Compound  Space group  Case  Functional  Result  lab value
monoclinic Cu$_{2}$CoSbO$_{5}$  Cm, No. 8  -  r²SCAN+U+rVV10  atomic volume 11.4 A^3/atom  -
monoclinic WIr$_{3}$Si$_{4}$  Pm, No. 6  -  r2SCAN  net spin moment 0.00 μB/atom  -
monoclinic Bi$_{2}$O$_{3}$  Cm, No. 8  -  r²SCAN+rVV10  atomic volume 18.3 A^3/atom  Bi2O3 (P-421c): volume 16.91 Å³/atom (diffraction)
monoclinic Sc$_{2}$Ta$_{3}$Ir$_{5}$  P2$_{1}$/m, No. 11  -  r2SCAN  atomic volume 16.3 A^3/atom  -
rhombohedral ZnMoN$_{2}$  R3m, No. 160  -  AFQMC on cohesion (against r²SCAN)  AFQMC correction to the cohesive energy 0.25 eV per atom  -
BaCaY2S5  P21/m  -  r2SCAN  D$_{calc}$ 3.66 g/cm3; cohesive energy per atom 5.43 eV per atom  -
Ta2Mn3Cu  P63/mmc  -  r2SCAN  calculated E$_{g}$ 0.00 eV  -
cubic Mg$_{2}$Nb$_{2}$MnIr$_{3}$  Pn$\bar{3}$m, No. 224  -  r2SCAN  ΔH$_{f}$ -0.43 eV per atom  -
tetragonal SnO  -  ISPIN = 1  r²SCAN+rVV10  D$_{calc}$ 6.52 g/cm3; cohesive energy per atom 4.58 eV per atom; electronic DOS g(E$_{F}$) 0.019 per eV per atom  SnO (P4/nmm): density 6.45 g/cm³ (given as specific gravity), cohesive energy 833 kJ/mol, or 4.32 eV per atom (heats of formation)
tetragonal Zr$_{2}$TaTc$_{2}$C$_{3}$  I4/mmm, No. 139  -  r2SCAN  D$_{calc}$ 9.59 g/cm3; formation energy ΔE$_{cp}$ relative to the most competing phases 6 meV/atom; cohesive energy per atom 7.54 eV per atom; electronic DOS g(E$_{F}$) 0.30 per eV per atom  -
orthorhombic CaCo$_{3}$O$_{6}$  Cmcm, No. 63  (010) slab  r2SCAN  surface energy σ 1.42 J m⁻²  -
Sr2La2O5  P-3m1  -  r2SCAN  ΔH$_{f}$ -3.34 eV per atom  -
tetragonal Ni$_{4}$Pd$_{13}$Sn$_{3}$  P4/mmm, No. 123  -  r2SCAN  D$_{calc}$ 11.05 g/cm3; formation energy ΔE$_{cp}$ relative to the most competing phases 40 meV/atom; cohesive energy per atom 4.36 eV per atom; electronic DOS g(E$_{F}$) 0.56 per eV per atom  -
tetragonal V$_{2}$FeB$_{2}$  P4/mbm, No. 127  -  r2SCAN  ΔH$_{f}$ -0.68 eV per atom  -
Sc2IrPt4AlB2  P4/mbm  -  r2SCAN  D$_{calc}$ 13.26 g/cm3; formation energy ΔE$_{cp}$ relative to the most competing phases 120 meV/atom; cohesive energy per atom 6.30 eV per atom; electronic DOS g(E$_{F}$) 0.39 per eV per atom  -
tetragonal ordered Ba$_{0.5}$Ca$_{0.5}$Cl$_{2}$F$_{8}$  I$\bar{4}$, No. 82  -  r²SCAN+rVV10  net spin moment 0.00 μB/atom  -
KSr7Ti5V3N16  P4mm  -  r2SCAN  net spin moment 0.01 μB/atom  -
monoclinic ZnScNb$_{2}$N$_{5}$  Cm, No. 8  -  r2SCAN  net spin moment 0.00 μB/atom  -
monoclinic LaYFeVO$_{6}$  P2$_{1}$, No. 4  -  r²SCAN+U  D$_{calc}$ 6.07 g/cm3; formation energy ΔE$_{cp}$ relative to the most competing phases 20 meV/atom  -
Mg19P2N10Te  P63/mmc  -  r2SCAN  atomic volume 14.2 A^3/atom  -
orthorhombic MnZr$_{2}$O$_{5}$  Cmcm, No. 63  -  r²SCAN+U  atomic volume 14.0 A^3/atom  -
tetragonal NaLiS  P4/nmm, No. 129  -  r²SCAN+rVV10  atomic volume 17.2 A^3/atom  -
rhombohedral Ta$_{6}$Co$_{6}$Be  R$\bar{3}$m, No. 166  -  r2SCAN  D$_{calc}$ 13.97 g/cm3; cohesive energy per atom 6.31 eV per atom; electronic DOS g(E$_{F}$) 0.741 per eV per atom  -
Ba7Ir6O19  C2/m  (001) surface  r2SCAN  work function 2.60 eV  -